CdZnCu4Si2S4Se4 in P1, No. 1, -0.5% uniaxial strain parallel to [010] by DFT-r2SCAN → unit cell dimension a 6.570 Å, unit-cell edge length b 6.598 Å, lattice constant c 7.768 Å, density 4.832 g/cm³, mean nearest-neighbor separation 2.257 Å, minimum distance from S to its nearest neighbors 2.137 Å
wurtz-stannite GaCd2AgS4, (001) plane strained biaxially by -1.5% by DFT-r2SCAN → hole conductivity effective mass (directional harmonic mean) 0.515 m_e, ΔE vs. the undeformed cell 3.610 meV per atom, mean biaxial stress (tension positive) -1.519 GPa
ZnNiPtTi in I-4m2, No. 119 by DFT-HSE06 → D(E) averaged from about 0.2 eV below to about 0.2 eV above EF 0.098 states/eV per atom
W2Mo2SeTe7 in P3m1, +2% uniaxial strain along [1-100], other dimensions held by rev-vdW-DF2 → hole conductivity effective mass (directional harmonic mean) 1.381 m_e, ΔE vs. the undeformed cell 3.874 meV per atom, uniaxial tensile stress (negative in compression) 2.536 GPa
AgCuO3 in C2, No. 5 by DFT-PBEsol → calculated smallest direct gap 0.326 eV
AlCrF6 in Fm-3m, No. 225 by HLE17 → magnetic moment per atom 0.37 μB per atom
SbTeBr in P3m1 by MACE-MPA-0+D3(BJ) (machine-learned potential) → atomic volume 33.8 Å³/atom
Mn2GdSi2 in I4/mmm, No. 139, (001) plane strained biaxially by +1.6% by PBEsol+SOC → D(E) averaged from about 0.2 eV below to about 0.2 eV above EF 0.547 states/eV per atom, highest spin magnetic moment among all atomic sites 6.726 Bohr magnetons, highest atom-resolved orbital moment mL in absolute value 0.029 Bohr magnetons
UNa2F6 in Immm, No. 71 by DFT-r2SCAN → magnetic moment per atom 0.22 μB per atom
SnGaFe6 in P-6m2, No. 187 by N12 → D(E) averaged from about 0.2 eV below to about 0.2 eV above EF 0.556 states/eV per atom, spin polarization around the Fermi energy -32.62 %, highest spin magnetic moment among all atomic sites 2.119 Bohr magnetons
Sn2S3Se in P-1, -2.4% biaxial strain in the (001) plane by HSE06+D3(BJ) → calculated smallest direct gap 1.445 eV
IrMo3Ta4 in Pmmm, No. 47 by DFT-HSE06 → formation energy per atom -0.41 eV/atom
GaPt2Pu2 in P4/mbm, No. 127 by DFT-PBEsol (remark: not the ground state) → magnetic moment per atom 2.04 μB per atom
In3Ti2 in P4/m, No. 83 by DFT-HSE06 → formation energy per atom -0.17 eV/atom
HfTiSnS6 in Cm by HSE06+D3(BJ) (remark: doubtful: it includes the strain energy of another functional's geometry) → formation energy per atom -1.28 eV/atom
SnIn2Se in Pmn21, No. 31 by DFT-r2SCAN → unit cell dimension a 4.687 Å, unit-cell edge length b 9.065 Å, lattice constant c 6.252 Å, density 5.342 g/cm³, mean nearest-neighbor separation 2.766 Å
Ag3TlHfS4 in P-43m by PET-OMAD-S (machine-learned potential) → lowest optical phonon frequency at Γ (imaginary shown as negative) 39.02 cm-1
Pb2MgSe3 in Immm by DFT-r2SCAN → formation energy per atom -0.89 eV/atom
C10H8Br2Cl2N2Pt in P-1, No. 2 by HSE06+D3(BJ) → electron effective mass m* 3.04 m_e
C16H4Br4N4 in P-1, No. 2, (100) plane strained biaxially by +1.2% by vdW-DF2 → hole conductivity effective mass (directional harmonic mean) 1.368 m_e
SnBa5S6 in C2/m, No. 12, (100) plane strained biaxially by -3% by DFT-HSE06 → maximum distance from Ba to its first-shell neighbors 3.228 Å, ε⊥ (normal to the (100) plane) 2.794 %
TaO2 in P21/c by WC → calculated band gap Eg 0.00 eV; vs measured: TaO2 (P42/mnm): band gap 0.3 eV (film, spectroscopic ellipsometry)
NiAs-type BeTe by DFT-PBEsol → calculated band gap Eg 0.00 eV; vs measured: BeTe (F-43m): band gap 2.8 eV
CuPtCo2O4 in P2/c by DFT-r2SCAN → minimum distance from Cu to its nearest neighbors 1.923 Å, maximum distance from Cu to its first-shell neighbors 1.923 Å
EuS2 in P21/c, No. 14 by PET-OMat-S (machine-learned potential) → atomic volume 22.5 Å³/atom
PtPdLa4N4 in Cmmm, No. 65 by DFT-r2SCAN → formation energy per atom -1.45 eV/atom
Zn4HgSeTe4 in Cm, No. 8 by Stillinger-Weber (force field) (remark: without LO-TO splitting) → ω_max(Γ) 304 cm-1
Y2SnTe4 in Cm, at 1.5 GPa by DFT-r2SCAN → atomic volume 33.9 Å³/atom
Hg2Mg2SSe3 in P3m1, No. 156 by DFT-r2SCAN → elastic stiffness constant C13 36.59 GPa, elastic stiffness constant C33 83.60 GPa, elastic stiffness constant C44 13.21 GPa, Poisson's ratio νH in the Hill approximation 0.364, polycrystalline longitudinal elastic wave velocity vl 3.625 km/s, vt (polycrystal) 1.677 km/s
CuV5C2 in Immm, No. 71 by DFT-HSE06 → D(E) averaged from about 0.2 eV below to about 0.2 eV above EF 0.344 states/eV per atom
Sn3Si5C6Ge2 in P3m1, +0.8% biaxial strain in the (0001) plane by r²SCAN+rVV10 → unit cell dimension a 3.311 Å, lattice constant c 25.51 Å, density 4.895 g/cm³, mean nearest-neighbor separation 2.016 Å, minimum distance from Si to its nearest neighbors 1.862 Å, ε⊥ (normal to the (0001) plane) -0.222 %
NbMo3S7Se in P3m1 by DFT-r2SCAN → D(E) averaged from about 0.4 eV below to about 0.4 eV above EF 0.202 states/eV per atom